Simulation summary

PW91 predicts that hexagonal GeZrN$_2$ (space group #187) has a volume of 13.1 Å³ per atom.

DFT (r2SCAN) gives Pb2WO5 (space group C2/m) a volume of 17.6 Å³ per atom.

PET-OMAD-S+D3(BJ) (machine-learned potential) predicts that cubic SrZrO3 (space group Pm-3m) has a volume of 13.8 Å³ per atom. Experimentally, SrZrO3 (Pnma) has a volume of 13.79 Å³/atom (diffraction).

PET-OMat-S (machine-learned potential) gives rhombohedral SnGe$_2$Si$_2$ (space group #160) (under 1 GPa pressure) a volume of 24.3 Å³ per atom.